Computed values

With rev-vdW-DF2, we obtain for hexagonal Ti2S (P6_3/mmc) a cell volume per atom of 15.9 A^3/atom. Experimentally, Ti2S (Pnnm) has a volume of 14.72 Å³/atom (diffraction).
Calculations on tetragonal SnPb2CaTe4 (P4/mmm) (biaxial ε_∥ = +1.2%, (001) plane) with LDA yield a cell volume per atom of 32.2 A^3/atom.
With PBEsol, we obtain for Hf6CNO (P312) (-4.5% uniaxial strain along [1-100]) a cell volume per atom of 14.9 A^3/atom.
With LDA, we obtain for monoclinic Zn5Se3STe (Cm) a cell volume per atom of 22.2 A^3/atom.
Calculations on CrB-type YSi (Cmcm) with OFR2 yield a cell volume per atom of 21.3 A^3/atom.
With Stillinger-Weber (force field), we obtain for monoclinic Zn3CdSe2Te2 (Cm) (biaxial ε_∥ = +3.6%, (001) plane) a cell volume per atom of 27.8 A^3/atom.
With WC, we obtain for BaSr4Ca (P4/mmm) a cell volume per atom of 48.3 A^3/atom.
With GFN1-xTB (tight binding), we obtain for wurtzite GaP (P63mc) (+3% biaxial strain in the (11-20) plane) a cell volume per atom of 23.5 A^3/atom. When unstrained GaP (F-43m) is measured, the volume is 20.24 Å³/atom (diffraction).
Calculations on tetragonal Al2GaInN4 (P-42m) (biaxial ε_∥ = +0.8%, (110) plane) with r²SCAN yield a cell volume per atom of 12.0 A^3/atom.
Calculations on GeSi5 (Cmc21) with PET-OMAD-S (machine-learned potential) yield a cell volume per atom of 21.9 A^3/atom.
With r²SCAN-L, we obtain for TaPd6Al (P4/mmm) a cell volume per atom of 15.1 A^3/atom.
Calculations on LiFeZr2O6 (R3) with PBEsol yield a cell volume per atom of 11.4 A^3/atom.